DFT results

antimony sulfide (C2/m), nanosheet, 2-layer slab / PBEsol+D3(BJ) / ionization energy: 5.75 eV
2H-SnS2 (P-3m1), sheet, 3 layers / HSE06@PBE / ionization energy: 7.24 eV [expt.: SnS2 (P-3m1): ionisation energy 6.44 eV (single crystal, 300 K, slight surface contamination, possible band bending, XPS)]
ordered In<sub>0.5</sub>Ga<sub>0.5</sub>P (P3m1), (11-20) surface, d<sub>slab</sub> = 4.0 Å / hybrid DFT (HSE06) / ionization energy: 6.10 eV
orthorhombic zinc germanium nitride (Pna2<sub>1</sub>), (100) surface, d<sub>slab</sub> = 13.8 Å / DFT (PBE) / ionization energy: 5.45 eV
YInSSe<sub>2</sub>, nanosheet / DFT (r2SCAN) (remark: doubtful) / ionization energy: 7.24 eV
wurtzite AlAs (P63mc), (10-10) surface, 10.4 Å film / DFT (LDA) / ionization energy: 5.53 eV [expt.: AlAs (F-43m): ionisation energy 6 eV]
zircon-type BNbO<sub>4</sub>, (110) surface, d<sub>slab</sub> = 6.7 Å / PBE0@PBE / ionization energy: 9.46 eV
PbSnTe<sub>2</sub> (R-3m), (11-20) surface, d<sub>slab</sub> = 8.9 Å / SCAN / ionization energy: 4.55 eV
TiGeO<sub>4</sub> (Cmmm), (010) surface, d<sub>slab</sub> = 13.0 Å / DFT (PBE) / ionization energy: 7.74 eV
fluorite calcium fluoride, (111) surface, d<sub>slab</sub> = 9.4 Å / DFT (PBE) / ionization energy: 7.99 eV [expt.: CaF2 (Fm-3m): ionisation energy 11.96 eV (printed as work function, counted from valence band top)]
w-BN (P63mc), (10-10) surface, 6.6 Å film / DFT (PBEsol) / ionization energy: 5.80 eV
beta-GaS (P63/mmc), sheet, 1 layer / HSE06@PBE / ionization energy: 6.81 eV [expt.: GaS (P63/mmc): ionisation energy 6.5 eV (ultraviolet photoemission in ultrahigh vacuum)]
ordered In<sub>0.5</sub>Al<sub>0.5</sub>N (P3m1), (11-20) surface, d<sub>slab</sub> = 6.6 Å / DFT (PBE) / ionization energy: 5.46 eV
wurtzite AlP (P63mc), (10-10) surface, 16.7 Å film / optB88-vdW / ionization energy: 5.91 eV
3R-MoS2 (R3m), sheet, 4 layers / DFT (LDA) (remark: doubtful) / ionization energy: 5.53 eV [expt.: MoS2 (2H monolayer, P63/mmc): ionisation energy 6.02 eV (monolayer, UPS)]
In<sub>2</sub>PBi (R3m), (11-20) surface, d<sub>slab</sub> = 4.4 Å / DFT (PBE) / ionization energy: 4.69 eV
Zn3SSe2 (Cmc21), (100) surface, 17.6 Å film / DFT (LDA) / ionization energy: 5.99 eV
Ga2In3As5 (R3m), (11-20) surface, 4.2 Å film / DFT (r2SCAN) / ionization energy: 5.41 eV
GeCr<sub>2</sub>SiTe<sub>6</sub> (R3), nanosheet, 1 layer thick / PBE+D3(BJ) / ionization energy: 4.83 eV
zinc-blende cadmium telluride (F-43m), (110) surface, d<sub>slab</sub> = 11.7 Å / DFT (PBE) / ionization energy: 5.28 eV [expt.: ionisation energy 5.8 eV ((110) face)]
Sc<sub>2</sub>SeTe<sub>2</sub>, nanosheet / DFT (PBE) (remark: doubtful) / ionization energy: 5.32 eV
Ga2AlAs3 (Imm2), (100) surface, 6.0 Å film / r²SCAN+D3(BJ)-ATM / ionization energy: 5.37 eV
ordered Sb<sub>2</sub>Se<sub>0.5</sub>Te<sub>2.5</sub> (C2/m), nanosheet, 2-layer slab / r²SCAN+D3(BJ) / ionization energy: 4.86 eV
Sn2SeS3 (P-3m1), sheet, 2 layers / r²SCAN+rVV10 / ionization energy: 6.75 eV